Computed values

At the r2SCAN level, Hf₄IrPt₃Si₄ (space group No. 6) (NSP calculation) shows a heat of formation of -1.16 eV atom⁻¹.
According to r²SCAN+U, Mn5O4F2 (space group P-4m2) has a heat of formation of -2.17 eV atom⁻¹.
At the PBE level, DyPtCuGe₂ (space group No. 119) shows a K_0 of 114 GPa.
According to HSE06, CsFeO₂ (space group No. 29) has a V/N of 18.7 Å3/atom.
According to HSE06, RbTaS3 (space group P63mc) has a theoretical bandgap of 0.96 eV.
According to r²SCANh, Li₃MgZn₂As₃ (space group No. 44) has a net spin moment of 0.00 μB/atom.
At the r2SCAN level, ScTiRh₂ (space group No. 225) shows a heat of formation of -0.90 eV atom⁻¹.
According to r2SCAN, CrMo₂Cl₉ (space group No. 1) has a maximum on-site magnetic moment of 2.77 Bohr magnetons, a μ_0M of 0.00 T and an energy change from FM to the most stable non-FM ordering of -82 meV per magnetic atom.
According to PBE, Li₂BaSi (space group No. 59) has a crystal density of 3.02 g/cm³, a ΔE vs. competing phases of -17 meV/atom, a cohesive energy of 2.70 eV atom⁻¹ and a DOS at the Fermi level of 0.116 per eV per atom. In the lab, it shows a density of 2.95 g/cm³ (experimental).
According to r²SCAN+rVV10, KH4Cl5 (space group P4/nmm) has a V/N of 23.8 Å3/atom.
At the r2SCAN level, Mn₂Os (space group No. 139) shows a heat of formation of -0.08 eV atom⁻¹.
At the r2SCAN level, K₃Cu₃FeF₁₂ (space group No. 148) shows a crystal density of 3.81 g/cm³, a ΔE vs. competing phases of 19 meV/atom and a cohesive energy of 3.97 eV atom⁻¹.
According to HSE06, α-sodium trioxovanadate(V) (space group No. 15) has a theoretical bandgap of 4.84 eV. When it is measured, the band gap is 3.1 eV (powder, 295 K, diffuse reflectance).
According to r2SCAN, CsLuHfO₄ (space group No. 2) has a V/N of 18.9 Å3/atom.
At the r2SCAN level, MgSn2F6 (space group Pmn21) shows a crystal density of 4.49 g/cm³, a ΔE vs. competing phases of 24 meV/atom and a cohesive energy of 4.36 eV atom⁻¹.
At the r2SCAN level, ThMnSi (space group No. 129) shows a net spin moment of 0.00 μB/atom.
At the r2SCAN level, Cs₂Cr₃ThO₁₂ (space group No. 155) shows a heat of formation of -2.32 eV atom⁻¹.
According to r2SCAN, LiAlC (space group No. 216) has a crystal density of 2.61 g/cm³, a ΔE vs. competing phases of 29 meV/atom and a cohesive energy of 4.46 eV atom⁻¹.
At the r2SCAN level, LaMnZnGe₂ (space group No. 119) shows a maximum on-site magnetic moment of 3.70 Bohr magnetons, a μ_0M of 0.43 T, a spin polarization ratio at the Fermi energy (absolute value) of 9 % and an energy change from FM to the most stable non-FM ordering of 5.8 meV per magnetic atom.
At the PBE level, full-Heusler Co₂CrGe shows a net spin moment of 1.00 μB/atom.
According to r²SCAN+rVV10, PbLuCuS₃ (space group No. 63) has a crystal density of 7.28 g/cm³, a ΔE vs. competing phases of -20 meV/atom and a cohesive energy of 4.80 eV atom⁻¹. Experiment gives PbLuCuS3 (phase not stated) a density of 7.124 g/cm³ (orthorhombic, calculated from X-ray cell).
At the HSE06 level, Bi₂GeTe₄ (space group No. 166) shows a theoretical E_g^dir of 1.09 eV. As measured, it has a band gap of 0.18 eV.
According to r²SCAN+U, La₂MnVO₆ (space group No. 12) has a heat of formation of -3.13 eV atom⁻¹.
At the optB86b-vdW level, alpha-SnO (space group P4/nmm) shows a heat of formation of -1.41 eV atom⁻¹. When SnO (P4/nmm) is measured, the formation enthalpy is -68.4 kcal/mol (single crystal, 298 K).
At the r²SCAN+rVV10 level, cesium dicyanamide (CsC₂N₃) (space group No. 1) shows a crystal density of 3.49 g/cm³ and a cohesive energy of 5.38 eV atom⁻¹.
According to r2SCAN, cubic CsPbF3 (space group Pm-3m) has a high-frequency dielectric constant ε_∞ (r2SCAN) of 2.84.
At the r2SCAN level, sodium hexafluorophosphate (NaPF₆) (space group No. 148) shows a V/N of 11.3 Å3/atom. When NaPF6 (Fm-3m) is measured, the volume is 13.79 Å³/atom (diffraction).
According to r2SCAN, Fe₄(OH)₃Cl₅ (space group No. 1) has a net spin moment of 0.00 μB/atom.
According to HSE06, Ni2In-type barium fluoride has a theoretical bandgap of 7.99 eV. Measurements on BaF2 (Fm-3m) find a band gap of 10.5 eV.
According to r2SCAN, MgWOs₂ (space group No. 225) has a crystal density of 16.57 g/cm³, a cohesive energy of 6.53 eV atom⁻¹ and a DOS at the Fermi level of 0.131 per eV per atom.
At the r2SCAN level, KRhF₆ (space group No. 148) shows a net spin moment of 0.00 μB/atom.
According to PBE, NiAs-type vanadium monosulfide has a heat of formation of -0.90 eV atom⁻¹. In the lab, VS (P63/mmc) shows a formation enthalpy of -188 kJ/mol (B8, 298 K).